DFT results

As1 O10 P1 Ta2 in C2, No. 5 / DFT-r2SCAN / atomic volume: 13.1 Å3/atom
Al3 Ga1 O6 in R3, No. 146, Ga-site Ge, 1 out of 4 / DFT-r2SCAN / total magnetization of the cell: 1 μ_B / maximum atom-resolved spin moment: 0.359 μ_B
LiGaSe2 in I-42d, (110) surface, 10.4 Å film / MS2 / calculated lowest direct band-gap energy E_dir: 2.829 eV [observed: bulk LiGaSe2 (I-42d): band gap 3.4 eV (powder, optical band gap)]
half-Heusler TiPtGe in F-43m, No. 216, Pt-site Co, 1 out of 8 / DFT-PBE / lattice parameter along the a axis: 5.949 Å / average nearest-neighbor distance at the 8-coordinate dopant site: 2.469 Å / ΔV_atom/V_atom: -1.884 %
In2Ga2AlSb5 in R3m, (11-20) surface, 9.0 Å film / BLYP / CBM depth below vacuum: 3.43 eV
cubic LuCu5 / r2SCAN+SOC / average DOS within approximately ±0.4 eV of the Fermi level: 0.469 states/eV per atom
S3 Se2 Zn5(11-20) surface in R3m, No. 160, 7.7 Å thick film / DFT-PBEsol / γ_surf: 0.43 J/m²
NaCl-type ScS(001) surface, 10.3 Å thick film / DFT-PBEsol / average DOS within approximately ±0.2 eV of the Fermi level: 0.632 states/eV per atom
Ni1 Pd1 Pt2 Si4 in Pm, No. 6 / RPBE / average DOS within approximately ±0.4 eV of the Fermi level: 0.297 states/eV per atom / mixing enthalpy with respect to Pm PtNiSi2 and Pm PtPdSi2: 2.990 meV per atom
C1 N2 Ta6 in P312, No. 149 / DFT-r2SCAN / polycrystalline shear wave velocity: 3.182 km s⁻¹ / Debye temperature from elastic constants: 443.4 K
Ta2Nb4C3 in Cm, Hf substituting for Ta (site 2 of 2), 1 in 6 / DFT (LDA) / lattice parameter along the a axis: 11.22 Å / lattice parameter b: 3.092 Å / lattice constant c: 7.272 Å / average nearest-neighbor distance at the 3-coordinate dopant site: 2.224 Å / ΔV_atom/V_atom: 0.745 %
Co1 Nb1 Te2 in P21/c, No. 14, isolated sheet, 2 ML / PBE+D3(BJ) / energy of cleavage: 0.68 J/m²
SrCaH4, (010) film, about 14 Å thick (on the ordered crystal's own axes) / DFT-PBEsol / VBM depth below vacuum: 3.87 eV
δ-GaSe / r2SCAN+D3(BJ) / directionally averaged hole effective mass (harmonic mean): 0.309 m0 [observed: GaSe (P63mc): hole mass 1.33 m_e (film, 2 layers, in the basal plane, room-temperature ARPES)]
Ge1 N8 Si5 in Pm, No. 6, neutral missing N atom (site 1 of 8), 28-atom host supercell / DFT-PBEsol / total magnetization of the cell: 0.957 μ_B / maximum atom-resolved spin moment: 0.196 μ_B
Nb1 S2 Se2 W1 in Pmm2, No. 25 / GFN1-xTB (tight binding) / atomic volume: 17.3 Å3/atom
As2 La1 Ru2 in I4/mmm, No. 139 / DFT-PBEsol / lattice parameter along the a axis: 4.171 Å / lattice constant c: 10.51 Å / calculated density: 8.917 g/cm³ / mean NN distance: 2.589 Å / closest atom–atom distance: 2.420 Å [observed: a = 4.183, c = 10.59 Å (polycrystal)]
Al1 Bi2 O6 Ti1 in R-3, No. 148 / DFT-PBEsol / lattice parameter along the a axis: 5.540 Å / lattice constant c: 12.90 Å / calculated density: 8.553 g/cm³ / mean NN distance: 2.027 Å / closest atom–atom distance: 1.918 Å
Cu1 Sn4 in Ccce, No. 68 / MACE-MPA-0 (machine-learned potential) / polycrystalline shear modulus in the Voigt-Reuss-Hill approximation: 9.45 GPa / modulus of elasticity (Hill average): 26.63 GPa / ν_VRH: 0.409 / aggregate compressional wave velocity V_P: 2.913 km s⁻¹ / polycrystalline shear wave velocity: 1.141 km s⁻¹ / Debye temperature from elastic constants: 132.3 K
NaCrSSe in R3m, (11-20) surface, 3.7 Å film / DFT (LDA) / net magnetic moment μ: 0.75 μB/atom
half-Heusler LiCdAs in F-43m, (110) surface, 8.9 Å film / PET-MAD-S 1.6 (machine-learned potential) / γ_surf: 0.59 J/m²
CdZnS2 in P3m1, (11-20) surface, 5.9 Å film / PBE0@PBE / calculated lowest direct band-gap energy E_dir: 4.074 eV
NaCl-type MgSe(110) surface, 3.9 Å thick film / DFT-PBEsol / calculated lowest direct band-gap energy E_dir: 1.713 eV [observed: bulk MgSe (zincblende, F-43m): band gap 4.0 eV]
Al1 Sb1(110) surface, 6.5 Å thick film / HSE06+D3(BJ) / VBM depth below vacuum: 5.25 eV [observed: ionisation energy 5.22 eV (single crystal, (110) face, 2e+17 carriers per cm³, 300 K, p-type, photoemission threshold)]
Mo2 Nb2 W1 in R-3m, No. 166 / DFT-PBEsol / atomic volume: 16.2 Å3/atom
In1 N6 Y5 in C2/m, No. 12 / PET-OMAD-S+D3(BJ) (machine-learned potential) / atomic volume: 13.7 Å3/atom
Cu2 In1 O4 Sc1(11-20) surface in P-3m1, No. 164, 4.9 Å thick film / DFT-HSE06 / VBM depth below vacuum: 4.88 eV
Al1 Ga2 In5 Sb8 in Amm2, No. 38, neutral Ga antisite on the Sb site (next to 2 Ga and 2 In), 32-atom host supercell / DFT-r2SCAN / average outward displacement of the defect's nearest neighbors: -0.176 Å / maximum atomic displacement in the host lattice: 0.216 Å
Al3 As2 P1 in P3m1, No. 156 / r2SCAN+D3(BJ) (remark: doubtful: it includes the strain energy of another functional's geometry) / formation energy from the elements: -0.64 eV per atom
yavapaiite-type BaMoP2O8 / MS2 (remark: doubtful: it includes the strain energy of another functional's geometry) / formation energy from the elements: -2.52 eV per atom
Al1 Cd1 In1 O4(11-20) surface in R3m, No. 160, 8.4 Å thick film / DFT-HSE06 / calculated VBM–CBM gap: 2.51 eV
Sb2 Te3 in R-3m, No. 166, isolated sheet, 2 ML / DFT-HSE06 / CBM depth below vacuum: 4.23 eV